Computed values

BiNi (P6₃/mmc), constrained to the BiPd lattice | r2SCAN+rVV10 | DOS within ~0.2 eV of E_F 0.697 states/eV per atom | average v_F 5.713 10⁵ m/s | largest single-site spin moment (m_max) 0.005 μB
Si4C3Ge (Pm), +2% biaxial strain in the (001) plane | r2SCAN+D3(BJ)-ATM | DOS within ~0.2 eV of E_F 0.099 states/eV per atom
Sn₂Al (I4/mmm) | optB88-vdW | DOS within ~0.2 eV of E_F 0.583 states/eV per atom
Co2Zn11 (I-43m) | PBEsol | volume per atom 13.1 Å³/atom; vs experiment: volume = 13.86 Å³/atom (296 K, diffraction)
KLiNb₂O₆ (R3) | PBEsol | volume per atom 12.4 Å³/atom
SnSi₃O₈ (P4̄m2) | rigid-ion Morse (force field) | volume per atom 19.6 Å³/atom
beta-quartz GeO₂ | PBE | ρ 3.441 g/cm3 | mean nearest-neighbour (NN) spacing 1.750 Å | cell parameter a 5.426 Å | lattice constant c 5.941 Å | Ge-site bond length averaged over the 4 nearest neighbours 1.750 Å; vs experiment: GeO2 (tetragonal, P42/mnm): density = 6.24 g/cm³
LiPtIn₂ (Fm3̄m) | PBEsol | formation energy per atom -0.53 eV/atom
HfTiO₄ (P2₁/m), [010] axis strained uniaxially by +1.2% | PBEsol | maximum first-shell Hf–neighbour separation r_max 2.275 Å | strain averaged over the two transverse directions -0.271 %
LaHg₅ (P6/mmm) | PBEsol | ρ 12.74 g/cm3 | mean nearest-neighbour (NN) spacing 3.026 Å | cell parameter a 5.804 Å | lattice constant c 5.100 Å | average distance from the Hg site to its first coordination shell 3.001 Å
CaTaO₃ (Pm3̄m) | PBEsol | ρ 7.050 g/cm3 | mean nearest-neighbour (NN) spacing 2.159 Å | cell parameter a 3.987 Å | Ca-site bond length averaged over the 12 nearest neighbours 2.819 Å
Bi2GaInSe6 (P-6m2) | MACE-MPA-0 (machine-learned potential) (remark: without LO-TO splitting) | highest Γ-point phonon frequency 205 cm-1
TiWCN (R3m) | PET-MAD-S 1.6 (machine-learned potential) | arithmetic mean of the Voigt and Reuss shear moduli 137.3 GPa | Hill Young's modulus E_H 350.6 GPa | C11 421.4 GPa | C12 155.8 GPa | C13 193.7 GPa | C33 435.8 GPa
Zr2AgIn (P4mm) | PET-OMat-S (machine-learned potential) | bulk modulus 84 GPa
Sn3Ge5C2 (Imm2), -1.5% biaxial strain in the (001) plane | PBE | maximum first-shell Ge–neighbour separation r_max 2.625 Å | strain component in the direction normal to (001) 1.324 %
Sr2RuNbO6 (C2/m) | PBEsol | volume per atom 12.4 Å³/atom
WMo₂ (Fmmm) | PBEsol | volume per atom 15.4 Å³/atom
RbK₂Fe₃F₉ (P6₃/mmc) | PBE+U | calculated band gap on the k-point mesh, which may exceed the true gap (0 if below 0.1 eV) 2.97 eV
BaCa₇Zn₄S₁₂ (Pm) | PBEsol | calculated min. direct gap 2.188 eV
W₂MoS₉ (Cmmm), P = 2 GPa | TPSS | calculated band gap E_g 0.00 eV
CdSnI4 (C2/m) | rev-vdW-DF2 | calculated band gap E_g 1.53 eV
TiTaRu2 (P4/mmm), +1% biaxial strain in the (001) plane | AM05 | calculated band gap E_g 0.00 eV
SnGeSe₂ (R3̄m) | PBE | cell parameter a 4.134 Å | lattice constant c 20.34 Å | ρ 5.781 g/cm3 | mean nearest-neighbour (NN) spacing 2.894 Å
InGaPAs (R3m) | PBE | formation energy per atom -0.28 eV/atom
IrNi₃GeSi₃ (Pm) | SevenNet-0 (machine-learned potential) (remark: without LO-TO splitting) | highest Γ-point phonon frequency 375 cm-1
MoCo₂ (Fd3̄m), [001] axis strained uniaxially by +0.75% | PBEsol | volume per atom 11.7 Å³/atom
moschelite (HgI) (I4/mmm), +1.5% uniaxial strain along [100] | HSE06@PBE | calculated band gap E_g 2.16 eV; vs experiment: HgI (I4/mmm): band gap = 2.37 eV (at 300 K, by optical absorption, on a single crystal)
SnSi2C3 (Cm), +1.5% biaxial strain in the (001) plane | PET-OMat-S (machine-learned potential) | strain energy per atom 7.156 meV/atom | average in-plane stress (tensile positive) 6.019 GPa
VNbO₄ (Cmmm), biaxial ε_∥ = +1%, (010) plane | CHGNet 0.3.0 (machine-learned potential) | volume per atom 11.7 Å³/atom
In2GaP3 (P3m1), -0.75% uniaxial strain along [0001] | LDA | reciprocal of the direction-averaged inverse hole effective mass 0.146 mₑ
Cd₅HgSTe₅ (Cm) | PET-OMat-S (machine-learned potential) | bulk modulus 36 GPa
Pt₇NiGe₄Si₄ (Pm), +1.5% biaxial strain parallel to (001), zero out-of-plane strain | SevenNet-l3i5 (machine-learned potential) | strain energy per atom 6.512 meV/atom | average in-plane stress (tensile positive) 4.207 GPa